Simulation summary

## K₄NaLiB₂P₄ (#8), at 1 GPa
r2SCANh results
onset of the high-absorption region (α ≥ 10/μm): 3.122 eV
reflectance at 589 nm: 17.19 %
n(589 nm): 2.416
extinction coefficient at 589 nm: 0.000
n(193 nm): 1.882
extinction coefficient at 193 nm: 1.191

## Bi (#62), started as P21/m
r2SCAN results
remark: doubtful: the k-mesh, or the interpolation on it, may be too coarse
D(E) averaged from about 0.2 eV below to about 0.2 eV above EF: 0.426 states/eV per atom
avg. Fermi velocity vF: 6.241 10⁵ m/s

## SrLaPt₂P₂ (#164), -2% biaxial strain in the (0001) plane
HSE06 results
theoretical bandgap energy: 0.0 eV

## KZnN₃O₆ (#146)
SevenNet-l3i5 (machine-learned potential) results
formation energy: -0.6 eV per atom

## B5P2AsSb2 (P1), P1 order with 44% unlike pairs
r2SCAN results
formation energy: 0.0 eV per atom

## ZnGa2S2TeSe (P1), -0.8% uniaxial strain along [001]
r2SCAN results
mean atomic volume: 24 Å³ per atom

## Ta₂O₅ (#12)
PET-OMAD-S (machine-learned potential) results
mean atomic volume: 18 Å³ per atom
measured: Ta2O5 (Pmmm): volume 12.73 Å³/atom (diffraction)

## ZnTe (#216), +2.4% shear strain between [110] and [001]
HSE06 results
average nearest-neighbor distance: 2.651 Å
shortest Te–X distance (X in the first shell): 2.651 Å
longest Te bond length in the first coordination shell: 2.672 Å

## HgAl₄Sb₄Te (#160)
vdW-DF2 results
remark: doubtful: it includes the strain energy of another functional's geometry
formation energy: -0.3 eV per atom

## Cu2C3S3 (P-1)
PET-MAD-S 1.6 (machine-learned potential) results
remark: without LO-TO splitting
maximum zone-center phonon frequency (no LO-TO splitting): 1424 1/cm

## 8H-ZnS, +1.2% biaxial strain in the (11-20) plane
r2SCAN results
electron effective mass: 0.19 mₑ
measured: unstrained ZnS (phase not stated): electron mass 0.27 m_e (300 K, zincblende and wurtzite not distinguished)

## In₅P₃As₂ (#5)
HSE06 results
mean atomic volume: 27 Å³ per atom

## Co2B (I4/mcm)
r2SCAN results
C13: 195.2 GPa
C33: 392.3 GPa
C44: 122.4 GPa
maximum site-projected spin moment: 1.452 Bohr magnetons
ν_VRH: 0.293
longitudinal sound velocity vl (polycrystalline): 7.430 km s⁻¹
measured: ordered moment 0.764 μB (for Co, saturation magnetization)

## TiCoRhSi (Cmmm), +2% biaxial strain in the (001) plane, other dimensions held
PBEsol results
D(E) averaged from about 0.4 eV below to about 0.4 eV above EF: 0.662 states/eV per atom
strain energy: 15.68 meV atom⁻¹
mean in-plane normal stress in the tension-positive convention: 9.983 GPa

## Ta₂W₃Mo₂ (#166), +2% biaxial strain in the (0001) plane, other dimensions held
EAM (force field) results
strain energy: 23.23 meV atom⁻¹
mean in-plane normal stress in the tension-positive convention: 10.92 GPa

## HgSnZn₂Te₄ (#12)
HSE06 results
D(E) averaged from about 0.2 eV below to about 0.2 eV above EF: 0.163 states/eV per atom

## Nb₃VAu₂ (#12)
PET-OMAD-S (machine-learned potential) results
incompressibility: 175 GPa

## C₈H₂F₄O₄ (#12), at 4.5 GPa
DD-RSH-CAM results
theoretical bandgap energy: 7.2 eV

## GeSi₆C₃ (#160)
rev-vdW-DF2 results
mean atomic volume: 14 Å³ per atom

## Mg2B3 (C2/m)
r2SCAN results
remark: doubtful: the cell's symmetry or starting geometry may have kept it from a lower structure
mean atomic volume: 13 Å³ per atom

## double perovskite La₂NiPtO₆, spins ferromagnetic
r2SCAN results
mean atomic volume: 12 Å³ per atom

## Ti₆Nb₃FeRu₂ (#65)
PET-OMat-S (machine-learned potential) results
incompressibility: 158 GPa

## RbKLiP (#11)
SevenNet-l3i5 (machine-learned potential) results
lowest zone-center optical phonon frequency (negative if imaginary): 53.11 1/cm

## Ta₆ON₅ (#139)
PBEsol results
mean atomic volume: 12 Å³ per atom

## Ga₄B₃P₇ (#146)
r2SCAN results
formation energy: -0.4 eV per atom

## CaMnF6 (R-3)
OFR2 results
mean atomic volume: 13 Å³ per atom

## PtV₂S₆ (#12)
LDA results
D(E) averaged from about 0.2 eV below to about 0.2 eV above EF: 0.209 states/eV per atom

## SrYKSe₃ (#63)
r2SCAN results
directionally averaged hole effective mass (harmonic mean): 0.659 mₑ

## SOCl2 (P21/m)
PBEsol+D3 results
directionally averaged hole effective mass (harmonic mean): 2.744 mₑ

## Ce₂O₂Cl₅ (#65), -0.75% biaxial strain in the (010) plane
r2SCAN results
lattice parameter a: 8.441 Å
b-axis lattice constant: 13.97 Å
lattice constant c: 4.087 Å
theoretical density: 3.372 g/cm^3
average nearest-neighbor distance: 2.462 Å
shortest Cl–X distance (X in the first shell): 2.777 Å

## TaAu₅ (#189)
r2SCAN results
lattice parameter a: 4.965 Å
lattice constant c: 4.879 Å
theoretical density: 18.58 g/cm^3
average nearest-neighbor distance: 2.809 Å

## WMo₃P₆Sb₂ (#8)
PBEsol+DMFT results
largest long-lived d-shell local moment in the paramagnetic state: 0.113 Bohr magnetons
largest instantaneous d-electron local moment: 1.712 Bohr magnetons
QP mass enhancement: 1.064